Computed values

With PET-OMat-S (machine-learned potential), we obtain for stannite-type SnZnCu2S4 (+3% uniaxial strain along [100]) a volume of 20 Å3/atom. Experiment gives unstrained SnZnCu2S4 (I-4) a volume of 20.02 Å³/atom (293 K, diffraction).
With PBEsol, we obtain for AgCuAu2Ba4As4 [Imm2] a theoretical band gap of 0.0 eV.